PET-MAD-S 1.6 (machine-learned potential) gives trigonal Al1 Cu2 Pt1 (P-3m1, No. 164) an average volume per atom of 13 Å^3/atom.
r²SCAN gives AlB2-type titanium diboride (remark: without LO-TO splitting) an ω_max(Γ) of 893 cm⁻¹.
GGA-PBEsol gives zinc-blende aluminum phosphide (pressurized to 4 GPa) a lattice parameter along the a axis of 5.391 Å, a theoretical density of 2.457 g/cm³, a mean distance to the closest neighbouring atom of 2.334 Å, a minimum first-shell coordination distance d_min of Al of 2.334 Å, a first-shell Al bond distance (max.) of 2.334 Å and a (V − V0)/V0 of -4.133 %. In the lab, AlP (F-43m) at ambient pressure shows a = 5.467 Å. In the lab, AlP (cubic, F-43m) at ambient pressure shows a density of 2.4 g/cm³ (300 K).
r²SCAN gives Ta2CuAl (P4/mmm) an average volume per atom of 16 Å^3/atom.
PET-OMat-S (machine-learned potential) gives rhombohedral Ge1 Hf1 N2 (R3m, No. 160) (remark: doubtful: it relaxed to a cell whose proportions differ from the given one's by over 8%) a C44 of 86.07 GPa, a polycrystalline Poisson's ratio ν (Hill average) of 0.288, a longitudinal wave speed cL in a polycrystal of 5.074 km s⁻¹, a polycrystalline shear wave velocity of 2.770 km s⁻¹ and a ΘD (elastic) of 387.4 K.
PET-OMat-S (machine-learned potential) gives hcp cadmium (pressurized to 2 GPa) (remark: without LO-TO splitting) an ω_max(Γ) of 129 cm⁻¹.
GW (G0W0@PBE) gives CuAu-ordered In₀.₅Ga₀.₅P a calculated direct band gap of 1.628 eV. As measured, In0.5Ga0.5P (alloy, F-43m) has a band gap of 1.85 eV (direct).
rSCAN predicts that tetragonal ordered Ga₀.₅Al₀.₅Sb (P-4m2, No. 115) (+1.2% equibiaxial strain in (001)) has a direction-averaged hole mass mh (harmonic mean) of 0.118 m₀, an energy relative to the unstrained structure of 2.301 meV per atom and an average of the two in-plane principal stresses (tension taken as positive) of 1.036 GPa.